We ran r²SCAN on LaZn (Pm-3m) and found that its elastic constant C44 is 36.86 GPa, its Drude plasma energy ħω_p averaged over directions is 4.752 eV, its direction-averaged ρλ is 12.11 10⁻¹⁶ Ω m², its isotropic Poisson ratio (VRH) is 0.265, its polycrystalline P-wave velocity is 3.648 km s⁻¹ and its polycrystalline transverse sound velocity is 2.064 km s⁻¹.

When B2 ZnY (Pm-3m) (-1.5% uniaxial strain along [001]) is calculated with MACE-MPA-0 (machine-learned potential), the energy difference ΔE with respect to the unstrained lattice is 0.926 meV per atom and the uniaxial stress σ (positive in tension) is -0.847 GPa.

We ran PET-MAD-S 1.6 (machine-learned potential) on Ba2N (dibarium nitride) (R-3m) and found that its mean atomic volume is 34 A^3/atom. In the lab, it shows a volume of 35.03 Å³/atom (293 K, diffraction).

When β′-AuZn is calculated with r²SCAN (remark: doubtful), the ⟨vF⟩ is 16.77 10⁵ m/s.

We ran SCAN on InP (indium monophosphide) (-3% uniaxial strain along [001]) and found that its electron effective mass is 0.07 m0. In the lab, unstrained InP (F-43m) shows an electron mass of 0.08 m_e (300 K).

We ran GGA-PBEsol on BN (boron nitride) (F-43m) (at 16 GPa) and found that its a-axis lattice constant is 3.561 angstrom, its mass density is 3.649 g/cm^3, its ⟨dNN⟩ is 1.542 angstrom, its shortest B–neighbor distance in the first coordination shell is 1.542 angstrom, its distance from B to its farthest first-shell neighbor is 1.542 angstrom and its volume strain εV is -3.797 %. Experiment gives BN (cubic (β), F-43m) at ambient pressure a density of 3480 kg/m³. Experiment gives BN (cubic, F-43m) at ambient pressure a = 3.616 Å (300 K).

We ran GGA-PBEsol on NaCl-type potassium bromide and found that its mean atomic volume is 35 A^3/atom. Experiment gives it a volume of 35.94 Å³/atom (diffraction).

We ran GGA-PBEsol on ZnCsCl3 (Pm-3m) and found that its mean atomic volume is 24 A^3/atom.

We ran GGA-PBE on YNi2B2C (I4/mmm) (-3% biaxial strain in the (001) plane) and found that its mean atomic volume is 11 A^3/atom.

We ran r²SCAN on AlRuTa2 (I4/mmm) and found that its basal-plane resistivity scaling figure of merit (ρ0λ) is 7.208 10⁻¹⁶ Ω m² and its bulk resistivity × MFP, c direction is 8.383 10⁻¹⁶ Ω m².

We ran DFT-LDA on Na2Te (Fm-3m) and found that its calculated bandgap energy is 2.2 eV.

We ran GGA-PBEsol on VMo3N4 (P-6m2) and found that its formation enthalpy is -0.7 eV per atom.